Simulation summary

rock-salt SrO (Fm-3m), +0.75% biaxial strain in the (001) plane by HSE06@PBE → calculated direct gap Eg,dir 5.079 eV; vs measured: unstrained SrO (NaCl type, Fm-3m): smallest direct gap 5.79 eV (single crystal, 2 K, direct gap at X point)
CaMg2Bi2 (P-3m1) by LDA → average volume per atom 28.4 A^3/atom; vs measured: volume 29.57 Å³/atom (173 K, diffraction)